DFT results

| Compound | Symmetry | System | expt. | Method | Result |
|---|---|---|---|---|---|
| kesterite Ag2GeS4Zn | - | - | - | DFT-PBEsol | V/N 20.9 Å³ per atom |
| indium(III) antimonide-I | - | - | Vickers hardness 220 kgf/mm² (sphalerite, square pyramid, H50), longitudinal speed of sound 3.7 km/s, transverse speed of sound 1.91 km/s (293 K), Debye temperature 206 K (zinc blende, average value) | MACE-MPA-0+D3(BJ) (machine-learned potential) | Vickers hardness HV from an empirical formula 2.555 GPa; polycrystalline longitudinal sound velocity 3.454 km s⁻¹; polycrystalline shear wave velocity 1.730 km s⁻¹; Debye temperature from elastic constants 177.1 K |
| ReTa2WZr2 | C2/m | - | - | DFT-PBEsol | lowest optical phonon frequency at Γ (imaginary shown as negative) 112.5 cm^-1 |
| MgMnCl4 | - | sheet | - | DFT-PBE | net spin moment 0.83 Bohr magnetons per atom |
| AlCr3N | Pm-3m | on the lattice of Cr3GaN | - | MACE-MPA-0 (machine-learned potential) | polycrystalline longitudinal sound velocity 7.590 km s⁻¹; polycrystalline shear wave velocity 3.607 km s⁻¹; Debye temperature from elastic constants 540.3 K |
| MoTa | Cmmm | - | - | DFT (LDA) | DOS near EF (about ±0.2 eV) 0.626 states/eV per atom; mean Fermi velocity ⟨vF⟩ 7.393 10⁵ m/s |
| Ba2FeO6W | I4/mmm | - | volume 13.38 Å³/atom (diffraction) | PBE+U | V/N 14.1 Å³ per atom |
| B3P2N | Cmc21 | - | - | DFT (LDA) | computed bandgap energy 0.69 eV |
| B1 scandium mononitride | - | - | - | PET-MAD-S 1.6 (machine-learned potential) | isotropic shear modulus μ (Hill approximation) 171.6 GPa; Young's modulus E in the Hill approximation 401.7 GPa; elastic modulus C11 425.9 GPa; elastic modulus C12 91.62 GPa; elastic modulus C44 174.7 GPa; Hill-averaged Poisson ratio 0.170 |
| AlSn | P-6m2 | -1.5% uniaxial strain along [0001] | - | WC | DOS near EF (about ±0.2 eV) 0.396 states/eV per atom |
| AlGa3N4 | Pm | -2.25% biaxial strain in the (001) plane | - | PET-MAD-S 1.6 (machine-learned potential) | total energy per atom referenced to zero strain 14.47 meV per atom; mean biaxial stress (tension positive) -9.421 GPa |
| rubidium hexafluorobromate(V) | R-3 | - | - | SevenNet-l3i5 (machine-learned potential) | V/N 16.8 Å³ per atom |
| MoTe4W | P-6m2 | +1% biaxial strain in the (0001) plane | - | DFT (LDA) | conduction-band effective mass 0.49 m_e |
| Al2GaInO6 | Cm | +4.5% biaxial strain in the (100) plane | - | MACE-MPA-0 (machine-learned potential) | total energy per atom referenced to zero strain 33.42 meV per atom; mean biaxial stress (tension positive) 10.02 GPa |
| Sc4In3N7 | C2/m | +2% uniaxial strain along [010] | - | DFT-r2SCAN | total energy per atom referenced to zero strain 3.651 meV per atom; uniaxial stress σ (positive in tension) 4.760 GPa |
| NiPdPt2Si4 | Pm | - | - | DFT-PBEsol | V/N 14.1 Å³ per atom |